Simulation summary

When spinel cadmium chromite is calculated with DFT (PBEsol) (remark: without LO-TO splitting), the highest phonon wavenumber at q = 0 (without LO–TO splitting) is 663 1/cm. In the lab, it shows a highest zone-centre phonon of 647 cm⁻¹ (cubic spinel, single crystal, 290 K, Raman scattering). When MgCu2-type Fe₂Y is calculated with rVV10, the cell volume per atom is 16.1 Å³/atom. When B1 lithium fluoride is calculated with r²SCAN0, the highest zone-center phonon frequency with LO-TO splitting is 678 1/cm and the long-wavelength LO phonon frequency ωLO is 678 1/cm. When LiF (Fm-3m) is measured, the zone-centre LO phonon is 657 cm⁻¹ (NaCl structure, 300 K, inelastic neutron scattering). When hexagonal lanthanum oxysulfide (space group P3̄m1, trigonal) is calculated with revPBE+D3, the cell volume per atom is 19.4 Å³/atom. Experiment gives it a volume of 19.70 Å³/atom (diffraction). When KB₃O₅ (potassium triborate) (space group P2₁/c, monoclinic) is calculated with DFT (r2SCAN), the lattice constant a is 9.305 Å, the b lattice parameter is 6.645 Å, the cell length c is 21.099 Å and the lattice parameter β is 94.43 degrees. We ran DFT (r2SCAN) on SnTiNi₂ (space group Fm3̄m, cubic) and found that its E_f is -0.42 eV/atom. In the lab, it shows a formation enthalpy of -187 kJ/mol (298 K, direct reaction calorimetry). When monoclinic boron sulfide (space group P2₁/c, monoclinic) is calculated with DFT (r2SCAN), the atomization energy per atom is 4.72 eV/atom. In experiments on B2S3 (phase not stated), the cohesive energy is 4.4 eV per atom (heats of formation). We ran HISS on Zn2Mo3O8 (space group P63mc) (on the r2SCAN+U structure) and found that its calculated minimum vertical gap between the valence and conduction bands is 3.50 eV. In experiments on it, the smallest direct gap is 1.9 eV (single crystal, photoelectrochemical photocurrent spectrum).